r2SCAN run on VCr4Ir5 in P4/mmm finished: logarithmic volume derivative of the magnetic moment = 1.89, incompressibility K = 230 GPa
r2SCAN run on gadolinium silver silicide GdAg₂Si₂ in I4/mmm, tetragonal finished: logarithmic volume derivative of the magnetic moment = 0.01, incompressibility K = 104 GPa
r2SCAN run on intermetallic FeRh₃Al₂ in P4/mmm, tetragonal finished: logarithmic volume derivative of the magnetic moment = 0.39, incompressibility K = 214 GPa
r2SCAN run on Cr2NiRh in P4/mmm finished: logarithmic volume derivative of the magnetic moment = 1.43, incompressibility K = 169 GPa
r2SCAN run on intermetallic NbNi₄Ru in F4̄3m, cubic finished: logarithmic volume derivative of the magnetic moment = 3.39, incompressibility K = 242 GPa
r2SCAN run on terbium cobalt iodide Tb₂Co₂I in P6₃/mmc, hexagonal (remark: 4f moments left out) finished: logarithmic volume derivative of the magnetic moment = 0.42, incompressibility K = 59.4 GPa
r2SCAN run on intermetallic Fe₂NiZn in P4mm, tetragonal finished: logarithmic volume derivative of the magnetic moment = 0.55, incompressibility K = 160 GPa
r2SCAN+U run on Fe(SO4)F in P-1 finished: logarithmic volume derivative of the magnetic moment = 0.01, incompressibility K = 51.4 GPa
r2SCAN run on scandium iron palladium carbide Sc₂FePdC in P4/mmm, tetragonal finished: logarithmic volume derivative of the magnetic moment = 1.23, incompressibility K = 126 GPa
r2SCAN run on cerium osmium silicide CeOsSi in P4/nmm, tetragonal finished: logarithmic volume derivative of the magnetic moment = 1.61, incompressibility K = 78.3 GPa
r2SCAN run on intermetallic LaCo₄Cu in P6̄m2, hexagonal finished: logarithmic volume derivative of the magnetic moment = 0.75, incompressibility K = 127 GPa
r2SCAN run on Ni6ZnGe in P-6m2 finished: logarithmic volume derivative of the magnetic moment = 2.10, incompressibility K = 200 GPa
r2SCAN run on MnP-type FeP in Pnma, orthorhombic finished: logarithmic volume derivative of the magnetic moment = 3.67, incompressibility K = 166 GPa; vs experimental value: bulk modulus 205 GPa (MnP-type orthorhombic, high-pressure diffraction)
r2SCAN run on chromium cobalt ruthenium germanide CrCoRuGe in F4̄3m, cubic finished: logarithmic volume derivative of the magnetic moment = 1.01, incompressibility K = 224 GPa
r2SCAN+U run on cobalt indium fluoride CoInF₆ in P1̄, triclinic finished: logarithmic volume derivative of the magnetic moment = -0.02, incompressibility K = 24.9 GPa
r2SCAN run on CeIn2 in Imma finished: logarithmic volume derivative of the magnetic moment = 0.37, incompressibility K = 56.2 GPa
r2SCAN run on yttrium iron carbide YFeC₂ in Amm2, orthorhombic finished: logarithmic volume derivative of the magnetic moment = 1.39, incompressibility K = 145 GPa
r2SCAN run on intermetallic Hf₂TiIn₃ in Cmmm, orthorhombic finished: logarithmic volume derivative of the magnetic moment = 2.83, incompressibility K = 102 GPa
r2SCAN run on Zr2Co5AlB2 in P4/mbm finished: logarithmic volume derivative of the magnetic moment = 2.92, incompressibility K = 203 GPa
r2SCAN+U run on EuCo₂(AsO₄)₂ in R3̄, rhombohedral finished: logarithmic volume derivative of the magnetic moment = 0.08, incompressibility K = 64.7 GPa
r2SCAN run on TbCo9Si4 in I4/mcm (remark: 4f moments left out) finished: logarithmic volume derivative of the magnetic moment = 0.86, incompressibility K = 200 GPa
r2SCAN run on intermetallic Ni₆GaSn in P4/mmm, tetragonal finished: logarithmic volume derivative of the magnetic moment = 1.64, incompressibility K = 192 GPa
r2SCAN run on scandium iron ruthenium carbide ScFe₂RuC in P4/mmm, tetragonal finished: logarithmic volume derivative of the magnetic moment = 1.45, incompressibility K = 173 GPa
r2SCAN run on intermetallic Sr₂Rh₄SnBi₃ in P4̄m2, tetragonal finished: logarithmic volume derivative of the magnetic moment = 3.29, incompressibility K = 88.5 GPa